Simulation summary

1. ordered LiCl₀.₈Br₀.₂ (Immm, no. 71), at 7.5 GPa: GGA-PBEsol volume per atom 14.5 A^3/atom
2. Mo2Co (Fm-3m), at 6 GPa: EAM (force field) volume per atom 16.5 A^3/atom
3. WMo (P21/m): DFT-LDA volume per atom 15.3 A^3/atom
4. ordered In₀.₂₅Ga₀.₂₅Al₀.₅N (P4̄2m, no. 111), (001) plane strained biaxially by -0.5%: GGA-PBEsol volume per atom 11.8 A^3/atom
5. CuGe₂ (I4/mmm, no. 139): GGA-PBE volume per atom 17.2 A^3/atom
6. Li2BiNbO6 (R3): GGA-PBE volume per atom 11.4 A^3/atom
7. ordered PbSe₀.₂Te₀.₈ (R3̄m, no. 166), -3% uniaxial deformation along [112̄0]: DFT-LDA volume per atom 30.6 A^3/atom
8. Cu₂AuSn (F4̄3m, no. 216): GGA-PBE volume per atom 16.6 A^3/atom
9. alpha-titanium(III) oxide, +1.5% uniaxial deformation along [0001]: MACE-MPA-0 (machine-learned potential) volume per atom 10.6 A^3/atom; vs measured: unstrained Ti2O3 (R-3c): volume = 10.53 Å³/atom (diffraction)
10. LaAu₂Si₂ (I4/mmm, no. 139), (001) plane strained biaxially by -0.5%: PET-MAD-S 1.6 (machine-learned potential) volume per atom 19.4 A^3/atom; vs measured: unstrained LaAu2Si2 (I4/mmm): volume = 19.15 Å³/atom (diffraction)
11. HfTaN (Pm), Pm order with 42% unlike pairs: r²SCAN volume per atom 14.1 A^3/atom
12. ordered TlGaSe₀.₅Te₁.₅ (Pma2, no. 28): GGA-PBEsol volume per atom 28.5 A^3/atom
13. CuInSSe (Pmm2): PET-MAD-S 1.6 (machine-learned potential) volume per atom 22.8 A^3/atom
14. Ga₄N₃P (P4̄3m, no. 215): optB88-vdW volume per atom 13.7 A^3/atom
15. PbZnSe2 (R3m), at 1.5 GPa: PET-MAD-S 1.6 (machine-learned potential) volume per atom 28.8 A^3/atom
16. ordered Si₁.₅Ge₀.₅C (Pmm2, no. 25), (010) plane strained biaxially by +0.8%: PET-OMat-S (machine-learned potential) volume per atom 13.6 A^3/atom
17. Ti2SiV (P4/mmm): GGA-PBEsol volume per atom 14.2 A^3/atom
18. AlGa3N4 (Pm): GGA-PBE volume per atom 11.5 A^3/atom
19. BaSr2Ru3O9 (Cmmm), -1.5% biaxial strain in the (100) plane: SevenNet-l3i5 (machine-learned potential) volume per atom 12.7 A^3/atom
20. manganese metagermanate (MnGeO₃) (R3c, no. 161): PET-OMat-S (machine-learned potential) (remark: not the ground state) volume per atom 10.4 A^3/atom; vs measured: MnGeO3 (Pbca): volume = 12.07 Å³/atom (diffraction)
21. Ga3AlO6 (Cm): GFN1-xTB (tight binding) volume per atom 11.1 A^3/atom
22. ordered Ga₂Se₀.₅Te₂.₅ (R3̄m, no. 166): rev-vdW-DF2 volume per atom 25.9 A^3/atom
23. Ga₃SbAs₂ (I4̄m2, no. 119): r²SCAN volume per atom 24.7 A^3/atom
24. TiNb₃Ru₈Al₄ (R3̄m, no. 166): GGA-PBE volume per atom 14.7 A^3/atom
25. Li₃PbGaTe₄ (P4̄3m, no. 215): PET-OMAD-S (machine-learned potential) volume per atom 30.7 A^3/atom
26. TiNbO₄ (I4̄m2, no. 119): DFT-LDA (remark: doubtful) volume per atom 11.8 A^3/atom
27. AuBr (P42/ncm): DFT-LDA volume per atom 25.1 A^3/atom; vs measured: volume = 28.02 Å³/atom (diffraction)
28. iron (Fe) (I4/mmm, no. 139): PET-OMat-S (machine-learned potential) volume per atom 11.3 A^3/atom; vs measured: Fe (Im-3m): volume = 11.64 Å³/atom (10 K, diffraction)
29. antimony tribromide (SbBr₃) (C2/m, no. 12): DFT-LDA volume per atom 32.0 A^3/atom; vs measured: SbBr3 (P212121): volume = 34.39 Å³/atom (diffraction)
30. cubic strontium titanate, (001) plane strained biaxially by -3%: WC volume per atom 11.4 A^3/atom; vs measured: unstrained SrTiO3 (Pm-3m): volume = 11.91 Å³/atom (diffraction)
31. ordered AlP₀.₅Sb₀.₅ (R3m, no. 160), at 2 GPa: PET-OMat-S (machine-learned potential) volume per atom 24.5 A^3/atom
32. ordered Cd₀.₅Hg₀.₅Se₀.₅Te₀.₅ (P3m1, no. 156): Stillinger-Weber (force field) volume per atom 30.9 A^3/atom